DFT results

Within DFT-PBEsol, ZrHfSiGe [Pm, No. 6] is found to have an atomic volume of 17.5 Å^3/atom.

Within DFT (r2SCAN), TiSiC2 [P63mc, No. 186] is found to have an average electron effective mass of 0.39 mₑ.

Ba3Ti2SnO9 [Cmmm, No. 65] (+2.25% shear, axes [010] and [100]) was studied in DFT-PBE (remark: doubtful), where its average electron effective mass equals 1.53 mₑ.

BaNiAl4O8 [Imm2] was studied in PBE+U, where its atomic volume equals 12.5 Å^3/atom.

Cs2BrI [P4/mmm, No. 123] (biaxially strained by -0.5% in the (001) plane) was studied in DFT-PBE, where its strain-induced change in total energy equals 0.215 meV per atom and its mean in-plane normal stress in the tension-positive convention equals -0.135 GPa.

fcc Zr was studied in DFT (LDA), where its electronic DOS in a window of about ±0.2 eV centered on the Fermi energy equals 1.526 states/eV per atom, its mean magnitude of the group velocity on the Fermi surface equals 4.824 10⁵ m/s, its direction-averaged ωp equals 6.613 eV and its orientationally averaged ρλ figure of merit equals 5.821 10⁻¹⁶ Ω m².

Experiment gives unstrained BaZrO3 (cubic perovskite, Pm-3m) a highest zone-centre phonon of 516 cm⁻¹ (single crystal, infrared reflectivity with Kramers-Kronig analysis). cubic perovskite BaZrO3 (biaxially strained by -1.2% in the (110) plane) was studied in PET-MAD-S 1.6+D3(BJ) (machine-learned potential) (remark: without LO-TO splitting), where its highest-frequency Γ mode without LO–TO splitting equals 534 cm^-1.

B20 RuSi (biaxially strained by -1.5% in the (001) plane) was studied in DFT-PBEsol, where its atomic volume equals 12.7 Å^3/atom.

A 2D slab of SnS2 (biaxially strained in plane by +0.75%) was studied in DFT (LDA) (remark: without LO-TO splitting), where its highest-frequency Γ mode without LO–TO splitting equals 355 cm^-1.

CoAgSn8 [C222] was studied in vdW-DF-cx, where its atomic volume equals 24.3 Å^3/atom.

WMo2VS8 [Imm2, No. 44] was studied in DFT (LDA), where its electronic DOS in a window of about ±0.4 eV centered on the Fermi energy equals 0.274 states/eV per atom.

In experiments on In0.5Ga0.5N (alloy, wurtzite, P63mc), the band gap is 1.75 eV (film, 295 K, optical absorption). InGaN2 [P-4m2, No. 115] was studied in DFT (LDA), where its calculated electronic band gap equals 0.54 eV.

La2LuScO6 [P-6m2, No. 187] (in the unit cell of Y2LuScO6) was studied in DFT-PBEsol, where its average electron effective mass equals 0.90 mₑ.

In the lab, Al0.5In0.5N (alloy, wurtzite, P63mc) shows an optical gap of 2.56 eV (film, sputtered on sapphire, degenerate n-type 10^20-10^21 cm-3, Burstein-Moss shifted). InAlN2 [Cm, No. 8] (+2.4% equibiaxial strain in (100), other strain components zero) was studied in HSE06@PBE, where its calculated electronic band gap equals 1.99 eV.

Within DFT-PBE, BaCaTi2O6 [P4/mmm, No. 123] is found to have a calculated Eg^dir of 1.858 eV.

Within DFT-PBEsol, Ta2WMoC4 [Amm2, No. 38] (biaxially strained by +1.5% in the (010) plane) is found to have an electronic DOS in a window of about ±0.2 eV centered on the Fermi energy of 0.619 states/eV per atom, a strain-induced change in total energy of 11.01 meV per atom and a mean in-plane normal stress in the tension-positive convention of 10.58 GPa.